compound, symmetry, case, functional, remark, result, observed
SrYGaO4, I4mm, at 12 GPa, DFT-PBE, -, "calculated direct gap Eg,dir 4.257 eV", -
SnO2 (tin dioxide), P4_2/mnm, on the lattice of RuO2, DFT-PBE, -, lowest zone-centre optic mode frequency (negative when imaginary) -161.0 1/cm, -
V2AuAl4, Cmcm, -, DFT-PBE, -, heat of formation -0.2 eV per atom, -
ordered Ta0.5Nb0.5P, Imm2, -, DFT-PBE, -, compression modulus 197 GPa, -
InBN2, R3m, at 10 GPa, PET-OMAD-S (machine-learned potential), -, volume 10 A^3/atom, -
Hf2ZrVO8, Cmmm, -, DFT-r2SCAN, -, maximum local spin moment 0.995 μB, -
MgHfSi2O7, C2, -, HSE06@PBE, -, "calculated direct gap Eg,dir 6.638 eV", -
4H-germanium, -, -1% biaxial strain in the (0001) plane, PET-OMAD-S (machine-learned potential), -, volume 22 A^3/atom, "unstrained Ge (Fd-3m): volume 22.64 Å³/atom (298 K, diffraction)"
In3P2Sb, P3m1, -, DFT-PBE, -, volume 30 A^3/atom, -
CoNiAl2, Pm, -1.6% biaxial strain in the (001) plane, DFT-PBEsol, -, unit-cell edge length a 4.241 angstrom; lattice parameter b 2.722 angstrom; lattice constant c 8.163 angstrom; ρ_calc 6.065 g/cm^3; nearest-neighbor distance averaged over all atoms 2.411 angstrom; shortest center-to-vertex distance in the Co coordination polyhedron 2.354 angstrom, -
Fe5Ni, R-3m, -1.6% biaxial strain in the (11-20) plane, DFT-PBE, -, net magnetization 2.3 Bohr magnetons per atom, -
Fe2SeTe, P4mm, -3.6% biaxial strain in the (001) plane, rev-vdW-DF2, -, volume 19 A^3/atom, -
ZrWMo2N4, P2/m, -, PET-MAD-S 1.6 (machine-learned potential), -, lowest zone-centre optic mode frequency (negative when imaginary) -245.6 1/cm, -
ordered Si0.5Ge0.5, P3m1, at 4 GPa, PET-OMat-S (machine-learned potential), -, volume 21 A^3/atom, -
InGe, I-4m2, -, DFT (LDA), -, volume 22 A^3/atom, -
ordered Hf0.5Zr0.5O2, Cmmm, -, WC, doubtful: it includes the strain energy of another functional's geometry, heat of formation -3.5 eV per atom, -